First-principles data

Q: What does DFT-r2SCAN give for Pt₄B₃ (C2/c)?
A: The V/N is 12.6 Å³/atom.

Q: What does DFT-r2SCAN give for La₂Mg₄PdCu (Amm2)?
A: The V/N is 23.6 Å³/atom.

Task: estimate the r2SCAN+U result for K₂Li₂PuO₄ (C2/m).
Answer: V/N 14.2 Å³/atom

Task: estimate the DFT-r2SCAN result for La₃Al₂Ge₂ (Immm).
Answer: V/N 26.2 Å³/atom

Q: What does r2SCAN+U give for CaTiSn(PO₄)₃ (R3c)?
A: The V/N is 13.3 Å³/atom.

Task: estimate the DFT-r2SCAN result for Y₂NiPd (P2₁/m).
Answer: V/N 21.2 Å³/atom

Task: estimate the r2SCAN+rVV10 result for Tl₅GaCl₈ (F4̄3m).
Answer: V/N 34.6 Å³/atom

Q: What does r2SCAN+U give for Mg₂MnPuO₆ (R3)?
A: The V/N is 11.2 Å³/atom.

Q: What does r2SCAN+rVV10 give for CuInSb2Se5 (Cmc21)?
A: The V/N is 24.9 Å³/atom.

Q: What does DFT-r2SCAN give for Np₂Pu₃NbN₆ (C2/m)?
A: The V/N is 14.2 Å³/atom.

Task: estimate the DFT-r2SCAN result for BiInGa₂S₆ (C2/c).
Answer: V/N 23.3 Å³/atom

Task: estimate the DFT-r2SCAN result for LaPdPtAl (P6̄m2).
Answer: V/N 20.8 Å³/atom

Task: estimate the r2SCAN+U+rVV10 result for RbMnBr₄ (C2/c).
Answer: V/N 29.8 Å³/atom

Q: What does DFT-r2SCAN give for SrY₇ (Fm3̄m)?
A: The V/N is 35.8 Å³/atom.

Task: estimate the r2SCAN+U+rVV10 result for TlCu(SO₄)(OH) (P2₁/m).
Answer: V/N 12.5 Å³/atom
As measured, it has a volume of 12.96 Å³/atom (diffraction).

Task: estimate the DFT-r2SCAN result for Ca₃Mg₄Si₄ (Immm).
Answer: V/N 21.9 Å³/atom

Q: What does DFT-r2SCAN give for Sc₃Ni₈Ag (R3m)?
A: The V/N is 13.2 Å³/atom.

Task: estimate the DFT-r2SCAN result for HfTa₄Fe₅ (P4/mmm).
Answer: V/N 14.6 Å³/atom

Q: What does r2SCAN+rVV10 give for RaCd₂P₂ (P3̄m1)?
A: The V/N is 26.4 Å³/atom.

Task: estimate the DFT-r2SCAN result for CsMgPdF₆ (Imma).
Answer: V/N 16.1 Å³/atom

Task: estimate the DFT-r2SCAN result for Sc₆PdPt₅ (Cmmm).
Answer: V/N 17.7 Å³/atom

Q: What does DFT-r2SCAN give for Ho4NiGa12 (Im-3m)?
A: The V/N is 17.9 Å³/atom.

Q: What does DFT-r2SCAN give for La₃CoIn₃Sn₂ (P6̄2m)?
A: The V/N is 26.7 Å³/atom.

Task: estimate the DFT-r2SCAN result for K3PuNb2O9 (P-3m1).
Answer: V/N 13.6 Å³/atom